Calculated properties

According to HSE06, ordered CdS₀.₅Te₀.₅ (space group P3m1, trigonal) has a calculated energy gap of 0.88 eV.
At the r²SCAN level, HfTeSe (space group C2/m, monoclinic) (+0.75% (100) biaxial strain) shows a calculated energy gap of 0.21 eV.
According to LAK, V₂W (space group Fmmm, orthorhombic) has a calculated energy gap of 0.00 eV.
According to OFR2, In3Al2N2As3 (space group R3m) has a calculated energy gap of 0.00 eV.
At the HSE06 level, Hg4S3Se (space group Cm) shows a calculated energy gap of 0.15 eV.
According to HSE12, RbNaLi₂Te₂ (space group P4mm, tetragonal) has a calculated energy gap of 2.89 eV.
At the evGW@r2SCAN level, NBrCl (space group P1̄, triclinic) (+0.8% (100) biaxial strain) shows a calculated energy gap of 5.49 eV.
According to mTASK, ZnTe (space group P4₂/mnm, tetragonal) has a calculated energy gap of 2.78 eV. In the lab, ZnTe (cubic, F-43m) shows a band gap of 2.28 eV (300 K, direct).
According to HSE06+D3, hexagonal close-packed Ar (at 2 GPa) has a calculated energy gap of 10.60 eV. When Ar (solid) at ambient pressure is measured, the band gap is 14.2 eV (ionization to conduction band bottom).
At the DD-r2SCANH level, PbB₂GeO₆ (space group R3̄, rhombohedral) shows a calculated energy gap of 6.74 eV.
According to HSE06, GaAl₂N₃ (space group Immm, orthorhombic) (-1.5% (010) biaxial strain) has a calculated energy gap of 4.19 eV. In experiments on GaAl2N3 (alloy, P63mc), the band gap is 4.87 eV (film, optical transmittance and reflectance).
At the GGA-PBEsol level, Sn2Pb3Si3 (space group R3m) shows a calculated energy gap of 0.00 eV.
According to r²SCAN, LiScSn2O6 (space group R3) (-2.4% uniaxial strain along [0001]) has a calculated energy gap of 3.49 eV.
According to HISS, Ga₄Al₃N₄As₃ (space group R3m, rhombohedral) has a calculated energy gap of 0.00 eV.
At the HSE06 level, ZnAlSbTe (space group R3m, rhombohedral) shows a calculated energy gap of 2.03 eV.
According to optB88-vdW, Ag₂AsS₃ (space group Imm2, orthorhombic) ((100) in-plane biaxial strain of -4.5%, no out-of-plane cell relaxation) has a calculated energy gap of 0.00 eV.